Crystal  Symmetry  Functional  Remark  Calculated band gap [eV]  observed
BiCd₂NaO₄  #119  HSE06  -  1.45  -
CCoO₃  #167  GW (G0W0@r2SCAN)  -  4.10  -
Rb3SrCu2Cl9  P-3m1  HSE06  -  1.39  -
Tutton's salt Rb₂Fe(SO₄)₂·6H₂O  -  r2SCAN+U  -  3.67  -
CrS₂Sn  #11  r2SCAN+rVV10  -  0.00  -
AlAu₂BaSe₄  #23  r2SCAN+rVV10  -  0.00  -
Ac₂HoO₆Y  #14  HSE06  4f levels left out  5.83  -
HO₆OsRa₂  #8  r2SCAN  -  0.30  -
Ga₄Rh₂Y₃  #12  r2SCAN  -  0.00  -
Na₂O₁₂SrV₄  #125  HSE06  -  4.58  -
Cs2HfW3O12  C2  HSE06  -  4.41  CsHf0.5W1.5O6 (alloy, Fd-3m): band gap = 3.5 eV (diffuse reflectance)
AuCl₂Cs₄I  #139  HSE06  -  3.91  -
EuNb₂O₁₁V₂  #166  HSE06  -  0.25  -
Au₁₄CuIn  #38  r2SCAN  -  0.00  -
AuTiZn  #189  r2SCAN  -  0.00  -
I₂SnTb₂  #166  HSE06  4f levels left out  0.22  -
CrFTe₂  #166  HSE06  -  0.00  -
Al₂Au₆Cu  #69  r2SCAN  -  0.00  -
BaEu₂F₈  #12  HSE06  -  5.25  -
BaAlH5  Pna21  GW (G0W0@r2SCAN)  -  4.72  -
NiPd₃Sb₂  #36  HSE06  -  0.00  -
Br₆K₄Mn  #167  HSE06  -  4.77  -
ReNClF5  P21/m  r2SCAN+rVV10  -  2.08  -
Br₂LaO₂Pu  #99  HSE06  -  2.65  -